Task: estimate the PBEsol result for LiBaAs [P-6m2].
Answer: lattice constant a 4.493 Å, lattice constant c 4.537 Å, density 4.588 g/cm³ and mean distance to the nearest neighbour 2.878 Å

Q: What does LDA give for GeSb2S4 [I-4m2, no. 119] (pressurized to 4 GPa)?
A: The lattice constant a is 5.295 Å, the lattice constant c is 10.41 Å, the density is 5.055 g/cm³, the mean distance to the nearest neighbour is 2.608 Å and the mean distance from the S site to its first shell of neighbours is 2.642 Å.

When MoSSe (P3m1) is measured, a = 3.25 Å (film, 1 layer, 13 K, STM height profile).
Q: What does PBE+D3(BJ) give for MoSSe [P3m1]?
A: The lattice constant a is 3.211 Å, the lattice constant c is 24.83 Å, the density is 6.199 g/cm³ and the mean distance to the nearest neighbour is 2.454 Å.

Q: What does PBEsol give for Y2TaNbO8 [C2, no. 5] (uniaxial [001] strain of -0.75%)?
A: The lattice constant a is 6.945 Å, the lattice constant b is 10.93 Å, the lattice constant c is 5.009 Å, the density is 6.661 g/cm³, the mean distance to the nearest neighbour is 1.956 Å and the shortest distance from O to its first shell of neighbours is 1.850 Å.

Q: What does PBE give for HfZrTi2O8 [Pm, no. 6] (under biaxial strain of -1% in the (001) plane)?
A: The lattice constant a is 4.699 Å, the lattice constant b is 3.098 Å, the lattice constant c is 9.629 Å, the density is 5.846 g/cm³, the mean distance to the nearest neighbour is 2.002 Å and the shortest distance from O to its first shell of neighbours is 1.947 Å.

Q: What does PBE give for ZrCuInBi [P4/nmm, no. 129] (under biaxial strain of -1% in the (001) plane)?
A: The lattice constant a is 4.131 Å, the lattice constant c is 9.926 Å, the density is 9.382 g/cm³, the mean distance to the nearest neighbour is 2.872 Å, the shortest distance from Bi to its first shell of neighbours is 2.784 Å and the longest distance from Bi to its first shell of neighbours is 2.999 Å.

Task: estimate the PBE result for a freestanding sheet of CaSn3O4.
Answer: lattice constant a 4.281 Å, lattice constant b 7.274 Å, mean distance to the nearest neighbour 2.194 Å, height between the outermost atoms 2.226 Å, shortest distance from O to its first shell of neighbours 2.121 Å and longest distance from O to its first shell of neighbours 2.330 Å

Task: estimate the PBE result for HfZr4TiN6 [Cm, no. 8] (under biaxial strain of -2.4% in the (100) plane).
Answer: lattice constant a 12.37 Å, lattice constant b 3.078 Å, lattice constant c 7.515 Å, density 8.220 g/cm³, mean distance to the nearest neighbour 2.200 Å and shortest distance from Zr to its first shell of neighbours 2.205 Å

Task: estimate the PBEsol result for Na3Fe3NiO8 [R-3m, no. 166] (remark: doubtful).
Answer: lattice constant a 5.694 Å, lattice constant c 15.91 Å, density 4.719 g/cm³, mean distance to the nearest neighbour 1.993 Å, shortest distance from Fe to its first shell of neighbours 1.906 Å and longest distance from Fe to its first shell of neighbours 1.936 Å

Experimentally, Ag2O (cubic, Pn-3m) at ambient pressure has a density of 7.143 g/cm³ (289.8 K). Experimentally, Ag2O (cuprite, Pn-3m) at ambient pressure has a = 4.72 Å.
Q: What does LDA give for cubic silver oxide (pressurized to 2 GPa)?
A: The lattice constant a is 4.605 Å, the density is 7.883 g/cm³, the mean distance to the nearest neighbour is 1.994 Å and the mean distance from the Ag site to its 2 nearest neighbours is 1.994 Å.

Task: estimate the PBEsol result for RuMo3Si8 [Cmmm, no. 65] (uniaxial [010] strain of +2%).
Answer: lattice constant a 6.807 Å, lattice constant b 15.10 Å, lattice constant c 3.516 Å, density 5.638 g/cm³, mean distance to the nearest neighbour 2.479 Å and shortest distance from Si to its first shell of neighbours 2.442 Å

Q: What does PBE+U give for MnNiMo2O8 [C2/m, no. 12]?
A: The lattice constant a is 9.827 Å, the lattice constant b is 9.051 Å, the lattice constant c is 7.830 Å and the β of the conventional cell is 114.0 °.

Task: estimate the PBEsol result for Ni3AgAl4 [Cmmm] (-0.75% biaxial strain in the (001) plane).
Answer: lattice constant a 6.015 Å, lattice constant b 11.75 Å, lattice constant c 2.863 Å, density 6.433 g/cm³, mean distance to the nearest neighbour 2.514 Å and shortest distance from Ni to its first shell of neighbours 2.484 Å

In experiments on CuBiS2 (Pnma), a = 6.134, b = 3.911, c = 14.548 Å (diffraction, on the paper's own axes). In experiments on unstrained CuBiS2 (emplectite, Pnma), the density is 6.38 g/cm³ (298 K, specific gravity).
Task: estimate the PBE result for emplectite (CuBiS2) (uniaxial [100] strain of +3%).
Answer: lattice constant a 6.483 Å, lattice constant b 3.950 Å, lattice constant c 14.28 Å, density 6.113 g/cm³, mean distance to the nearest neighbour 2.402 Å and shortest distance from Bi to its first shell of neighbours 2.618 Å

Measurements on LiAuS (Fddd) find a = 8.925, b = 8.969, c = 11.206 Å (153 K, diffraction, on the paper's own axes).
Q: What does PBE give for LiAuS [Fddd, no. 70] (under biaxial strain of +2% in the (100) plane)?
A: The lattice constant a is 8.827 Å, the lattice constant b is 9.327 Å, the lattice constant c is 11.53 Å, the density is 6.604 g/cm³, the mean distance to the nearest neighbour is 2.415 Å and the shortest distance from Au to its first shell of neighbours is 2.336 Å.

In the lab, Cu2ZnSnS4 (I-4) shows a = 5.427, c = 10.84 Å (kesterite) and a density of 4.49 g/cm³ (tetragonal).
Q: What does PBEsol give for CZTS (Cu2ZnSnS4) [I-4, no. 82]?
A: The lattice constant a is 5.377 Å, the lattice constant c is 10.76 Å, the density is 4.690 g/cm³ and the mean distance to the nearest neighbour is 2.303 Å.